Calculated properties

Formula & Symmetry & System & Functional & Result & experiment \\
\hline
K2MnS2 & #72 & uniaxial strain ε = +1.5% along [100] & GGA-PBEsol & total magnetic moment per atom 1.00 μB per atom & - \\
molybdenum (Mo) & #139 & - & LDA & V/N 15.4 Å^3/atom & Mo (Im-3m): volume 15.59 Å³/atom (diffraction) \\
Zn2MoO4 & #15 & - & r²SCAN & V/N 13.3 Å^3/atom & - \\
CdHgSSe & #156 & - & HSE & calculated VBM–CBM gap 0.76 eV & - \\